DFT results

| Compound | Symmetry | System | Method | Remark | Result | experiment |
|---|---|---|---|---|---|---|
| AlIn3P3As | Pm | - | r2SCAN+rVV10 | doubtful: it includes the strain energy of another functional's geometry | formation energy -0.42 eV per atom | - |
| CuIn2AsSe2 | I-4m2 | +1.5% isotropic strain within the (001) plane | PBEsol+SOC | - | energy relative to the unstrained cell 2.267 meV/atom; mean in-plane stress, positive in tension 0.949 GPa | - |
| ThCr2Si2-type LaCo2P2 | - | 6 GPa | HSE06 | - | density of states within about 0.2 eV of the Fermi level 0.407 states/eV per atom; spin polarisation near the Fermi level 12.71 %; largest spin moment on one atom 0.888 μB | LaCo2P2 (tetragonal ThCr2Si2-type, I4/mmm) at ambient pressure: ordered moment = 0.44 μB (for Co, neutron powder diffraction) |
| ordered Sc0.25Ga0.5Al0.25N | Amm2 | under uniaxial strain of -0.75% in the [100] direction | rSCAN | - | calculated smallest direct gap 3.172 eV | - |